Computed values

formula & symmetry & system & functional & result & measured \\
\hline
Ni8Ge3Si & Imm2, no. 44 & at 6 GPa & RPBE & near-Fermi-level density of states (DOS, window half-width ≈ 0.4 eV) 0.521 states/eV per atom & - \\
Au2Ag3Cu3 & P4mm, no. 99 & - & PET-MAD-S 1.6 (machine-learned potential) & lowest optical-branch frequency at the BZ center (negative for an imaginary mode) 71.50 cm⁻¹ & - \\
Zn3SeTe2 & I-4m2, no. 119 & - & SevenNet-0 (machine-learned potential) & lowest optical-branch frequency at the BZ center (negative for an imaginary mode) 49.99 cm⁻¹ & - \\
AgAl3 & Pm-3m, no. 221 & - & WC & formation energy per atom 0.02 eV atom⁻¹ & - \\
hexagonal NiSe & - & at 3 GPa & PET-OMat-S (machine-learned potential) & average volume per atom 15.0 Å3/atom & NiSe (P63/mmc) at ambient pressure: volume 15.51 Å³/atom (diffraction) \\
GaAlAs2 & P3m1, no. 156 & - & GW (G0W0@PBE) & computed electronic band gap 1.31 eV & - \\
Zn2SnGeO6 & R3 & +2% uniaxial strain along [0001] & DFT-PBE & computed min. direct gap 2.120 eV & - \\
GeTiO3 & R-3 & -1% biaxial strain in the (0001) plane & vdW-DF2 & average volume per atom 15.0 Å3/atom & - \\